Computed values

Compound & Space group & Case & Functional & Mean atomic volume [Å³ per atom] & experimental value \\
\hline
ordered Mg$_{0.25}$Cd$_{0.5}$Zn$_{0.25}$Te & R3m & - & GGA-PBEsol & 32.4 & - \\
Ga4B2PSb5 & P3m1 & - & GGA-PBEsol & 23.3 & - \\
Ba$_6$S$_5$Te & C2/m & - & GGA-PBEsol & 33.3 & - \\
HfScCoNi & Amm2 & - & r2SCAN+rVV10 & 15.6 & - \\
Ag2CdGeS4 & I-42m & - & HSE & 23.3 & - \\
TlRbBi2S4 & C2 & - & HSE & 32.5 & - \\
CoAlSi & P4/nmm & - & r²SCAN & 13.1 & - \\
ordered CuAl$_{0.5}$In$_{0.5}$Se$_{0.5}$S$_{0.5}$Te & P1 & - & PBE0 & 25.4 & - \\
Ag2CdGeSe3Te & Cm & +0.8% biaxial strain in the (010) plane & vdW-DF2 & 31.8 & - \\
Al$_3$SbTe$_2$ & C2/m & - & HISS & 23.9 & - \\
Zr$_2$Mo$_2$C$_3$Si & Imm2 & - & PET-MAD-S 1.6 (machine-learned potential) & 13.2 & - \\
CaPtGe & Imm2 & at 1.5 GPa & r²SCAN & 19.5 & CaPtGe (Pnma) at ambient pressure: volume = 19.59 Å³/atom (diffraction) \\
Al2SiS & I-42d & +1% uniaxial strain along [100] & PET-MAD-S 1.6 (machine-learned potential) & 21.6 & - \\
Ca$_2$GeP$_2$ & Cmc2$_1$ & - & PET-MAD-S 1.6 (machine-learned potential) & 22.5 & - \\
ordered Cs$_{0.25}$Na$_{0.25}$K$_{0.5}$I & P2/m & - & r2SCAN+rVV10 & 44.4 & - \\
Zr$_3$N$_4$ & R$\bar{3}$m & - & r²SCAN & 12.3 & Zr3N4 (I-43d): volume = 10.94 Å³/atom (diffraction) \\
MnP-type PdSi & - & -1% biaxial strain in the (001) plane & r²SCAN & 14.6 & unstrained PdSi (Pnma): volume = 14.51 Å³/atom (diffraction) \\
ordered Ba$_{0.25}$Sr$_{0.75}$ClI & I4mm & - & HSE & 36.9 & - \\
TaSi3CGe3 & Pmm2 & - & PET-MAD-S 1.6 (machine-learned potential) & 19.0 & - \\
ordered In$_{0.25}$Ga$_{0.75}$P$_{0.75}$Sb$_{0.25}$ & Pm & - & HSE & 23.7 & - \\
TlNaCdO$_2$ & C2/m & - & MACE-MPA-0 (machine-learned potential) & 19.0 & - \\
AuIn$_3$As$_2$Te$_2$ & P$\bar{4}$m2 & at 2 GPa & r2SCAN+D4+SOC & 29.5 & - \\
ordered Rb$_{0.5}$Li$_{0.5}$TlBr$_{0.5}$Cl$_{1.5}$ & Pm & - & PET-OMAD-S (machine-learned potential) & 31.4 & - \\
MoNi2Zn & P4/mmm & - & PET-OMat-S (machine-learned potential) & 12.6 & - \\